Within r2SCAN, InGaY2N4 (space group R3m) (+1.2% uniaxial strain along [11-20]) (remark: doubtful) is found to have a one-third of the trace of the high-frequency dielectric tensor of 6.876 and a direction-averaged n(0) of 2.622.

Within r2SCAN+D3(BJ)-ATM, orthorhombic LaTaO4 (-3.6% biaxial strain in the (010) plane, other dimensions held) is found to have a one-third of the trace of the high-frequency dielectric tensor of 4.745 and a direction-averaged n(0) of 2.178. In the lab, unstrained LaTaO4 (monoclinic P21/c) shows an electronic permittivity of 4.63 (ceramic, 300 K, infrared reflectivity fit).

Within PBEsol, BaAl2SiSe6 (space group P1) is found to have a one-third of the trace of the high-frequency dielectric tensor of 6.532 and a direction-averaged n(0) of 2.556.

LiNbO3-type ZnGeO3 (space group R3c) was studied in PBEsol, where its one-third of the trace of the high-frequency dielectric tensor equals 4.848, its direction-averaged n(0) equals 2.202 and its double refraction (n_e − n_o) equals -0.022.

Within PBEsol, ordered CaSe0.125S0.125Te0.75 (space group Pmm2) is found to have a one-third of the trace of the high-frequency dielectric tensor of 4.975 and a direction-averaged n(0) of 2.230.

Within r2SCAN, BaCa2PAs (space group P4mm) is found to have a one-third of the trace of the high-frequency dielectric tensor of 5.726, a direction-averaged n(0) of 2.393 and a double refraction (n_e − n_o) of -0.018.

trigonal AgC2N3 (+4.5% shear strain between [0001] and [11-20]) was studied in r2SCAN+D4, where its one-third of the trace of the high-frequency dielectric tensor equals 3.619 and its direction-averaged n(0) equals 1.902.

Na2ScInCl6 (space group R3) was studied in AK13, where its one-third of the trace of the high-frequency dielectric tensor equals 2.817, its direction-averaged n(0) equals 1.679 and its double refraction (n_e − n_o) equals 0.001.

ordered Cs0.25K0.25Na0.5C (space group Pmm2) was studied in LDA, where its one-third of the trace of the high-frequency dielectric tensor equals 2.940 and its direction-averaged n(0) equals 1.715.

Mg2PbSiAs4 (space group I-4) was studied in r2SCAN (remark: doubtful), where its one-third of the trace of the high-frequency dielectric tensor equals 11.36 and its direction-averaged n(0) equals 3.371.

Rb2NaAgTiSe4 (space group C222) was studied in r2SCAN+D3(BJ)-ATM, where its one-third of the trace of the high-frequency dielectric tensor equals 4.254 and its direction-averaged n(0) equals 2.062.

rock-salt SrO was studied in AM05, where its one-third of the trace of the high-frequency dielectric tensor equals 3.842, its direction-averaged n(0) equals 1.960 and its double refraction (n_e − n_o) equals 0.000. Measurements on it find an electronic permittivity of 3.31 (square of refractive index, labelled sodium D line) and a refractive index of 1.87 (rock-salt, at 589 nm).

Within LDA, Rb2TiBrCl5 (space group I4mm) is found to have a one-third of the trace of the high-frequency dielectric tensor of 3.569, a direction-averaged n(0) of 1.889 and a double refraction (n_e − n_o) of 0.047.

Within PBEsol, Al3PAsSb (space group P3m1) (remark: doubtful) is found to have a one-third of the trace of the high-frequency dielectric tensor of 10.18 and a direction-averaged n(0) of 3.191.

Within PBEsol, YInGaAlAs4 (space group Pm) (remark: doubtful) is found to have a one-third of the trace of the high-frequency dielectric tensor of 12.09 and a direction-averaged n(0) of 3.478.

Na3MoO3F3 (space group R3) (-4.5% biaxial strain in the (0001) plane) was studied in LDA+U, where its one-third of the trace of the high-frequency dielectric tensor equals 2.612, its direction-averaged n(0) equals 1.616 and its double refraction (n_e − n_o) equals -0.097.

Within PBEsol, RbHgBiBr6 (space group P312) is found to have a one-third of the trace of the high-frequency dielectric tensor of 3.841, a direction-averaged n(0) of 1.960 and a double refraction (n_e − n_o) of -0.256.

Within PBEsol, CdZn5Se6 (space group P3m1) (on the lattice of MgZn5Se6) (remark: doubtful) is found to have a one-third of the trace of the high-frequency dielectric tensor of 7.367 and a direction-averaged n(0) of 2.714.

Mg2SnS3O (space group Cm) was studied in r2SCAN (remark: doubtful), where its one-third of the trace of the high-frequency dielectric tensor equals 4.891 and its direction-averaged n(0) equals 2.212.

ScSF (space group P4/nmm) (on the lattice of YSF) was studied in PBEsol (remark: doubtful), where its one-third of the trace of the high-frequency dielectric tensor equals 8.296 and its direction-averaged n(0) equals 2.880.

Within r2SCAN, K2Ag2Cd2Se3S (space group P1) is found to have a one-third of the trace of the high-frequency dielectric tensor of 4.792 and a direction-averaged n(0) of 2.189.

Within HLE16, SrSnO3 (space group Pm-3m) (at 10 GPa) is found to have a one-third of the trace of the high-frequency dielectric tensor of 3.540, a direction-averaged n(0) of 1.881 and a double refraction (n_e − n_o) of 0.000.

Cs2Pd2PtSe4 (space group Fmmm) was studied in PBEsol (remark: doubtful), where its one-third of the trace of the high-frequency dielectric tensor equals 7.261 and its direction-averaged n(0) equals 2.695.

Within PBEsol, Ag2TiSe3 (space group Imm2) (remark: doubtful) is found to have a one-third of the trace of the high-frequency dielectric tensor of 11.39 and a direction-averaged n(0) of 3.376.